First-principles data

Formula, Space group, System, Functional, Remark, Result, experiment
La6Ge2I7, C2/m, -, r2SCAN+rVV10, -, "spin polarisation of the current, negative for the minority spin 0.0 %; root-mean-square Fermi velocity 3.70 10⁵ m/s; lowest plasma frequency of any direction 0.72 eV; resistivity times mean free path 60.8 10⁻¹⁶ Ω m²; resistivity times mean free path, along the best axis 24.0 10⁻¹⁶ Ω m²; resistivity times mean free path, along the worst axis 326.7 10⁻¹⁶ Ω m²", -
BiTlO2, C2/c, -, r²SCAN, -, formation energy -1.05 eV per atom, -
InO2H, Pmn21, -, "r2SCAN, for one domain at 0 K", -, size of the longitudinal piezoelectric coefficient d along c 5.0 pC/N, -
2H-TaLiS2, -, -, r²SCAN, -, mean mass of the heavier carrier 0.57 mₑ, -
NbGaSr2O6, R-3m, -, r²SCAN, -, electronic permittivity by r2SCAN 4.49, -
Cu2SrP4, I4/mmm, -, r²SCAN, -, net magnetic moment 0.00 μB per atom, -
Pb2GaZnBa, I4mm, -, r²SCAN, -, resistivity at 300 K 15.1 μΩ cm, -
Cs3PO4, Imm2, -, GGA-PBEsol, -, formation energy -2.19 eV per atom, Cs3PO4 (Pnma): formation enthalpy = -1909 kJ/mol (298 K)
WTaRbO6, P41, -, r²SCAN, -, density 6.49 g/cm³; cohesive energy 6.45 eV/atom, -
CeCu2P2, P-3m1, -, r²SCAN, -, volume 17.4 Å³ per atom, -
ordered GaSe0.5S0.5, P3m1, -, r2SCAN+D4, -, volume 23.2 Å³ per atom, -
stibioclaudetite (SbAsO3), -, -, HSE, -, calculated band gap 4.50 eV, -
Ga2Li3, R-3m, -, r²SCAN, -, density 3.57 g/cm³; energy above competing phases -5 meV/atom; cohesive energy 2.44 eV/atom; states at Fermi level 0.18 per eV per atom, -
Ca2P2Se6, P21/c, -, HSE, -, calculated least direct gap 3.19 eV, -
MgTb2BaO5, I4/mcm, -, r²SCAN, -, density 7.53 g/cm³; energy above competing phases 66 meV/atom, -
ScNaS2, P63/mmc, carriers: holes, "full matrix elements in PBEsol, on HSE06's bands", -, hole mobility from full matrix elements 32 cm²/(V s), -
ZnMg4Sr, Cmcm, -, GGA-PBEsol, -, resistivity at 300 K 11.5 μΩ cm, -
Bi4Li2Na2K, P4/mmm, -, r2SCAN+rVV10, -, formation energy -0.44 eV per atom, -
Li5Sn2, R-3m, -, "r2SCAN, for the best-conducting or the mean polarisation", above a zero of ε1 at 1.59 eV that is too damped to count, energy of the lowest plasmon for the best-conducting or the mean polarisation 12.22 eV, -
RhNaCsH5, Ama2, -, r²SCAN, -, volume 18.0 Å³ per atom, -
In2HgSe4, C2/m, -, r2SCAN with spin-orbit coupling, -, spin splitting at the valence edge in r2SCAN 0.000 meV; Rashba coefficient of the valence edge in r2SCAN 0.00 eV Å; spin splitting at the conduction edge in r2SCAN 0.000 meV; Rashba coefficient of the conduction edge in r2SCAN 0.00 eV Å; valley splitting of the valence edge in r2SCAN 0.000 meV, -
CoLi2NaF6, R3, -, r2SCAN+U, -, net magnetic moment 0.00 μB per atom, -
Ti4ReGa3, I4/mcm, -, GGA-PBE, -, volume 15.9 Å³ per atom, -
Fe2MoB4, Immm, -, r²SCAN, -, formation energy -0.32 eV per atom, -
Sr2Si5N8, Pmn21, -, r²SCAN, -, volume 12.1 Å³ per atom, -
ZrNBr, Pmmn, -, r2SCAN+rVV10, -, volume 21.5 Å³ per atom, volume = 21.37 Å³/atom (diffraction)
LaBr4O4Cl, Pc, -, r2SCAN+rVV10, -, static dielectric constant 14.8, -
Ir3Zr3Hf2N, P63/mcm, -, "a learned potential, Reuss's bound at 300 K, on a structure that the potential relaxed and DFT didn't", -, Reuss bulk modulus at 300 K by a learned potential 195.9 GPa, -
RbLaO2, R-3m, -, HSE, -, formation energy -2.65 eV per atom, -
PbS2, I4/mcm, -, r2SCAN+rVV10, -, static dielectric constant 59.4, -
ReMoCsO7, R3, -, r²SCAN, -, net magnetic moment 0.00 μB per atom, -
FeNi4Li3O8, I4/mmm, -, r2SCAN+U, the magnetic order is undecided, largest atomic moment 3.36 μB; magnetisation 0.59 T; size of the spin polarisation at Fermi level 90 %; lead of parallel spins over the best other order -12 meV per magnetic atom, -